| Formula | Symmetry | Case | Method | Remark | Result | lab value |
|---|---|---|---|---|---|---|
| In2Al2N3Sb | Pm | neutral In-on-Al antisite (site 4 of 4), 32-atom cell, from the pure elements | DFT (PBEsol) | - | formation energy E_f 2.4 eV | - |
| BaCuBiTe3 | P21/m | - | PET-OMat-S+D3(BJ) (machine-learned potential) | without LO-TO splitting | maximum zone-center phonon frequency (no LO-TO splitting) 161 1/cm | - |
| TiIrSi | Pnma | neutral missing titanium atom (v_Ti), 24-atom cell | DFT (PBEsol) | doubtful: the average over energy may be far from the value at the Fermi level itself, and can even change the other way | average DOS within approximately ±0.4 eV of the Fermi level 0.627 states/eV per atom | - |
| Ti3NbN | Pm-3m | neutral missing nitrogen atom (v_N), 35-atom cell | DFT (PBEsol) | - | average DOS within approximately ±0.4 eV of the Fermi level 0.799 states/eV per atom | - |
| AgBC4PN3 | R3m | - | DFT (r2SCAN) | - | G_Hill 3.51 GPa; Young's modulus E in the Hill approximation 10.19 GPa; Poisson's ratio from the Hill-averaged bulk and shear moduli 0.453; v_L (polycrystal) 4.540 km s⁻¹; polycrystalline transverse sound velocity 1.337 km s⁻¹; θ_D from elastic constants 166.4 K | - |
| Pd3Au8 | C2/m | neutral Au interstitial, 33-atom cell, Au-rich | vdW-DF2 | doubtful: it includes the strain energy of another functional's geometry | formation energy E_f 7.0 eV | - |
| brownmillerite-type Sr2MnGaO5 | - | - | optPBE-vdW | - | average DOS within approximately ±0.4 eV of the Fermi level 0.080 states/eV per atom; spin polarization ratio near the Fermi energy 99.53 %; maximum site-projected spin moment 3.567 μ_B | ordered moment = 3.16 μB (for Mn, neutron powder diffraction) |
| Sc6Sn2N | Fm-3m | (111)-oriented surface, 15.4 Å film | r2SCAN+D3(BJ)-ATM | - | specific surface energy 1.3 J m-2 | - |
| Sc5MnCu4 | P4/mmm | (110)-oriented surface, 6.7 Å film | HISS | doubtful | magnetic moment per atom 0.2 μB per atom | - |
| Au3Cu | Pm-3m | Sn substituting for Au, 1 in 24 | DFT (PBEsol) | - | average DOS within approximately ±0.4 eV of the Fermi level 0.308 states/eV per atom | - |
| Ga5AlAs2Sb4 | Pmm2 | neutral arsenic on the gallium site (As_Ga) (site 1 of 5), 24-atom cell | hybrid DFT (HSE06) | doubtful: the moment doesn't fit the electron count, so bands are partly filled on this k-mesh | theoretical gap between the highest occupied and lowest unoccupied levels 0.000 eV; total spin moment m_s of the cell 0.500 μ_B; maximum site-projected spin moment 0.077 μ_B | - |
| ordered Hf0.25Zr0.5Ti1.25N | Pmm2 | - | SCAN+rVV10 | - | average DOS within approximately ±0.4 eV of the Fermi level 0.491 states/eV per atom | - |